Computed values

Within r2SCAN+D3(BJ)-ATM, ZnMg (space group R-3m, rhombohedral) is found to have a volume of 18 Å³ per atom. VGaRu2 (space group P4/mmm, tetragonal) was studied in LDA, where its volume equals 13 Å³ per atom. Within SG4, Hf2V2CN2 (space group Imm2, orthorhombic) is found to have a volume of 11 Å³ per atom. Sn4SSeTe2 (space group Pmm2, orthorhombic) was studied in HSE06, where its volume equals 29 Å³ per atom. MgScNO (space group P4/mmm, tetragonal) was studied in MACE-MPA-0 (machine-learned potential), where its volume equals 11 Å³ per atom. Within PBEsol, Sn2GePb5 (space group R3m, rhombohedral) is found to have a volume of 37 Å³ per atom. Ir8PdPt (space group P4/m, tetragonal) was studied in PBEsol, where its volume equals 14 Å³ per atom. LiTlS (space group P4/nmm, tetragonal) was studied in r2SCAN+rVV10, where its volume equals 21 Å³ per atom. Within r2SCAN+D4, In5P4Sb (space group Imm2) is found to have a volume of 27 Å³ per atom. Bi2WO6 (bismuth tungstate) (space group Aea2, orthorhombic) (-1.5% uniaxial strain along [010]) was studied in PET-MAD-S 1.6 (machine-learned potential), where its volume equals 14 Å³ per atom. Measurements on unstrained Bi2WO6 (Pca21) find a volume of 13.55 Å³/atom (diffraction). Ca2SnO4 (calcium orthostannate) (space group Cmce, orthorhombic) was studied in HSE06, where its volume equals 14 Å³ per atom. In the lab, Ca2SnO4 (Pbam) shows a volume of 13.02 Å³/atom (diffraction). Within OFR2, CuGePSe (space group R3m, rhombohedral) is found to have a volume of 20 Å³ per atom. LaNaOSe (space group P4/nmm, tetragonal) was studied in r2SCAN, where its volume equals 21 Å³ per atom. MgY2Al (space group Fm-3m) was studied in rSCAN, where its volume equals 25 Å³ per atom. TaTiW2 (space group Imm2, orthorhombic) was studied in r2SCAN, where its volume equals 16 Å³ per atom. In2Al2As3Sb (space group R3m) (+3% uniaxial strain along [1-100]) was studied in PBEsol, where its volume equals 27 Å³ per atom. Within optPBE-vdW, Ta2NiSi2 (space group Immm, orthorhombic) is found to have a volume of 14 Å³ per atom. YHfNO2 (space group I212121, orthorhombic) was studied in mBEEF, where its volume equals 13 Å³ per atom. Within WC, delafossite AgInO2 (space group R-3m) (-3% uniaxial strain along [11-20]) is found to have a volume of 15 Å³ per atom. In the lab, unstrained AgInO2 (R-3m) shows a volume of 14.63 Å³/atom (diffraction). Within PET-OMat-S (machine-learned potential), TiW3 (space group Cmcm, orthorhombic) is found to have a volume of 16 Å³ per atom. Within r2SCAN, La2AsTe (space group R-3m) (+1% biaxial strain in the (11-20) plane) is found to have a volume of 32 Å³ per atom. CaAgCuSi2 (space group F222, orthorhombic) was studied in HSE06, where its volume equals 18 Å³ per atom. Cd6Se2TeS3 (space group P1) was studied in PET-MAD-S 1.6 (machine-learned potential), where its volume equals 28 Å³ per atom. fluorite-type PtSn2 (space group Fm-3m) was studied in vdW-DF, where its volume equals 25 Å³ per atom. Measurements on it find a volume of 22.25 Å³/atom (diffraction).